With hybrid DFT (HSE06), we obtain for AuLaO₃ (space group P2/c, No. 13) a formation energy from the elements of -1.88 eV/atom.

With r²SCAN+rVV10, we obtain for AgTeBr (space group P41) a formation energy from the elements of -0.25 eV/atom.

With HSE06+D3, we obtain for CuLiO₂ (space group R3̄m, No. 166) a formation energy from the elements of -1.11 eV/atom.

With r²SCAN+U, we obtain for Cr₈O₂₅Tl₄ (space group P1, No. 1) a formation energy from the elements of -1.58 eV/atom.

With DFT (r2SCAN), we obtain for H₄MnV (space group P4/mmm, No. 123) a formation energy from the elements of -0.17 eV/atom.

Calculations on CuF₆LiSn (space group R3, No. 146) with DFT (r2SCAN) yield a formation energy from the elements of -2.44 eV/atom.

With PBE0, we obtain for Co₂O₅P (space group C2/c, No. 15) a formation energy from the elements of -1.87 eV/atom.

With DFT (r2SCAN), we obtain for MnRh2S4 (space group Fd-3m) a formation energy from the elements of -0.77 eV/atom.

With r²SCAN+rVV10, we obtain for Ge₂Te₃ (space group Fdd2, No. 43) a formation energy from the elements of -0.04 eV/atom.

With r²SCAN+rVV10, we obtain for Br₄CsFrPd (space group Aea2, No. 41) a formation energy from the elements of -1.37 eV/atom.

With DFT (r2SCAN), we obtain for TiFeCoGa (space group F-43m) a formation energy from the elements of -0.36 eV/atom.

With DFT (r2SCAN), we obtain for Fe₃Si (space group Pm3̄m, No. 221) a formation energy from the elements of -0.20 eV/atom. As measured, Fe3Si (Fm-3m) has a formation enthalpy of -80.39 kJ/mol (298 K, calorimetry by Körber and Oelsen).

With DFT (r2SCAN), we obtain for FeH₄Mg₂ (space group Cmcm, No. 63) a formation energy from the elements of -0.22 eV/atom.

Calculations on As₄F₂Mn₅Sr₂ (space group P4̄m2, No. 115) with DFT (r2SCAN) yield a formation energy from the elements of -1.53 eV/atom.

Calculations on Cs₂KO₈RbRu₂ (space group P3̄m1, No. 164) with DFT (r2SCAN) yield a formation energy from the elements of -1.47 eV/atom.

Calculations on AuI₆Rb₂Rh (space group P2₁/c, No. 14) with r²SCAN+rVV10 yield a formation energy from the elements of -0.77 eV/atom.

With DFT-PBE, we obtain for YNi3Ga2 (space group P6/mmm) a formation energy from the elements of -0.55 eV/atom.

Calculations on GeTe (space group R-3m) with HSEsol yield a formation energy from the elements of -0.07 eV/atom. In experiments on GeTe (R3m), the formation enthalpy is -32.64 kJ/mol, or -0.16912 eV/atom (298 K).

Calculations on CsCuSe₃ (space group C2/c, No. 15) with r²SCAN+rVV10 yield a formation energy from the elements of -0.56 eV/atom.

Calculations on N₄UY₃ (space group Pm3̄m, No. 221) with DFT (r2SCAN) yield a formation energy from the elements of -1.83 eV/atom.

Calculations on Fe₃Li₄NiO₈ (space group C2, No. 5) with DFT (r2SCAN) yield a formation energy from the elements of -1.79 eV/atom.

Calculations on AcRu2Ga2 (space group I4/mmm) with DFT-PBEsol yield a formation energy from the elements of -0.37 eV/atom.

Calculations on Cs2FeScO4 (space group Pc) with r²SCAN+U yield a formation energy from the elements of -2.36 eV/atom.

With DFT (r2SCAN), we obtain for BaMg₂Rh₂ (space group I4/mmm, No. 139) a formation energy from the elements of -0.30 eV/atom.

With DFT-PBE, we obtain for AgBiCs₄ (space group I4₁/amd, No. 141) a formation energy from the elements of -0.21 eV/atom.

Calculations on LiSrScF6 (space group P312) with DFT (r2SCAN) yield a formation energy from the elements of -4.00 eV/atom.

Calculations on CaCs₂O₆Os (space group Fm3̄m, No. 225) with DFT-PBE yield a formation energy from the elements of -1.68 eV/atom.

Calculations on HfI₆K₂ (space group I4/m, No. 87) with vdW-DF-cx yield a formation energy from the elements of -1.18 eV/atom.

With r²SCAN+rVV10, we obtain for Cs2AuBrCl6 (space group C2/m) a formation energy from the elements of -1.26 eV/atom.

With DFT (r2SCAN), we obtain for AlKSi (space group P3̄m1, No. 164) a formation energy from the elements of -0.05 eV/atom.

With DFT (r2SCAN), we obtain for CGdRu₃ (space group Pm3̄m, No. 221) a formation energy from the elements of -0.17 eV/atom.

With DFT-PBE, we obtain for Mn2B (space group I4/mcm) (no spin) a formation energy from the elements of -0.38 eV/atom. As measured, Mn2B (tetragonal, I4/mcm) has a formation enthalpy of -91.6 kJ/mol, or -0.316 eV/atom (298 K).